Task: estimate the DFT-r2SCAN result for Cu5Zn2Ga (space group I4/mmm).
Answer: formation energy -0.10 eV/atom

Q: What does DFT-PBEsol give for Na2AgTlF6 (space group R3) (under 5 GPa pressure)?
A: The electron effective mass is 0.56 m_e.

Q: What does DFT-PBEsol give for MgPd5AlGa (space group I4mm)?
A: The volume is 14.5 Å³/atom.

Task: estimate the DFT-r2SCAN result for manganese trifluoride (space group Pm-3m) (nonmagnetic calculation).
Answer: density of states within about 0.4 eV of the Fermi level 1.263 states/eV per atom

Q: What does DFT-PBEsol give for MgZn6Te7 (space group R3m) (+0.75% biaxial strain in the (11-20) plane)?
A: The hole mass (harmonic mean over directions) is 0.217 m_e, the energy relative to the unstrained cell is 0.809 meV/atom and the mean in-plane stress, positive in tension is 0.671 GPa.

Task: estimate the SCAN result for TlZn2I5 (space group C2) (remark: doubtful).
Answer: hole mass (harmonic mean over directions) 1.232 m_e

Task: estimate the DFT-r2SCAN result for Ca2Ni2O5 (space group P4/mmm) (+3.6% biaxial strain in the (110) plane) (remark: doubtful).
Answer: density of states within about 0.2 eV of the Fermi level 0.385 states/eV per atom

Q: What does HSE12s give for Sr4Au3Sb (space group I4/mmm)?
A: The density of states within about 0.2 eV of the Fermi level is 0.518 states/eV per atom.

Q: What does optB86b-vdW give for W8Pt (space group I4/mmm)?
A: The calculated band gap is 0.00 eV.

Task: estimate the DFT-r2SCAN result for Pb4PBiS (space group I4mm) (under 1 GPa pressure).
Answer: lattice constant a 4.820 Å, lattice constant c 18.61 Å, density 8.459 g/cm³, mean distance to the nearest neighbour 2.885 Å and mean distance from the Pb site to its 2 nearest neighbours 2.983 Å

Task: estimate the DFT-r2SCAN result for Ba6Bi3S2 (space group I4/mmm).
Answer: density 5.130 g/cm³, mean distance to the nearest neighbour 3.155 Å, lattice constant a 5.957 Å, lattice constant c 27.64 Å and mean distance from the S site to its 5 nearest neighbours 3.001 Å

In experiments on Mn2Sn (P63/mmc), the saturation moment per atom is 0.9 μB.
Task: estimate the WC result for Ni2In-type Mn2Sn (space group P6_3/mmc) (ferromagnetically ordered).
Answer: magnetic moment 1.90 μB/atom

Task: estimate the EAM (force field) result for Al5PtNi2 (space group I4/mmm).
Answer: volume 14.6 Å³/atom

Task: estimate the rMS-RPBEl result for Mn2RuGaN (space group P4/mmm).
Answer: volume 12.1 Å³/atom

Q: What does DFT-PBEsol give for Sc3HfCo4 (space group Pmmm) (ferromagnetically ordered)?
A: The volume is 14.7 Å³/atom.

Task: estimate the PBEsol+D3(BJ) result for Ba2LuBiO6 (space group Fm-3m).
Answer: energy relative to the R-3 structure 8.75 meV/atom

Q: What does DFT-r2SCAN give for Y2Ga2Se (space group R-3m) (+3% equibiaxial strain in (0001), other strain components zero)?
A: The density of states within about 0.2 eV of the Fermi level is 0.223 states/eV per atom, the energy relative to the unstrained cell is 24.48 meV/atom and the mean in-plane stress, positive in tension is 5.583 GPa.

Task: estimate the DFT-HSE06 result for SnZn4S3Se2 (space group Imm2).
Answer: volume 23.5 Å³/atom

Q: What does DFT-HSE06 give for Mo2RhS2Se4 (space group P3m1)?
A: The density of states within about 0.2 eV of the Fermi level is 0.187 states/eV per atom.

Q: What does r2SCAN+rVV10 give for Ti2Nb4Ni9 (space group Cm)?
A: The density of states within about 0.4 eV of the Fermi level is 0.901 states/eV per atom.

Task: estimate the rev-vdW-DF2 result for VTe2 (space group P-6m2) (spins ferromagnetic).
Answer: density of states within about 0.2 eV of the Fermi level 0.398 states/eV per atom, spin polarisation near the Fermi level -28.55 % and largest spin moment on one atom 0.912 μB

Q: What does HSEsol give for infinite-layer YNiO2 (space group P4/mmm)?
A: The calculated band gap is 0.00 eV.

Task: estimate the DFT-r2SCAN result for FeBiO4 (space group I41/a) (at 3 GPa).
Answer: density of states within about 0.4 eV of the Fermi level 0.237 states/eV per atom, spin polarisation near the Fermi level 54.13 % and largest spin moment on one atom 2.723 μB

Q: What does DFT (LDA) give for Y2ScIrIn3Sn2 (space group Amm2)?
A: The density of states within about 0.2 eV of the Fermi level is 0.309 states/eV per atom.

Task: estimate the DFT-PBEsol result for PbMgSe2 (space group Pmc21).
Answer: formation energy -0.76 eV/atom

Q: What does CAM-B3LYP give for Cs2Ba2STe2 (space group C2/m)?
A: The calculated band gap is 5.41 eV.

Task: estimate the MACE-MPA-0 (machine-learned potential) result for NpCuAsO (space group P4/nmm).
Answer: bulk modulus 96 GPa

Task: estimate the WC result for NiAg8In5 (space group Amm2).
Answer: density of states within about 0.4 eV of the Fermi level 0.346 states/eV per atom

Q: What does DFT-r2SCAN give for NiCuIn (space group Imma) (under 4.5 GPa pressure)?
A: The density of states within about 0.2 eV of the Fermi level is 0.473 states/eV per atom.

Experimentally, unstrained MnB (Cmcm) has a saturation moment per atom of 0.77 μB (10 K, vibrating-sample magnetometry).
Task: estimate the vdW-DF2 result for MnB (space group Cmcm) (+1.6% biaxial strain in the (010) plane).
Answer: magnetic moment 0.78 μB/atom

Q: What does SG4 give for Ba2TeSe2 (space group I4/mmm)?
A: The volume is 32.8 Å³/atom.

Q: What does MACE-MPA-0 (machine-learned potential) give for WZrTe4 (space group Cmm2) (remark: doubtful: it includes the strain energy of another functional's geometry)?
A: The formation energy is -0.43 eV/atom.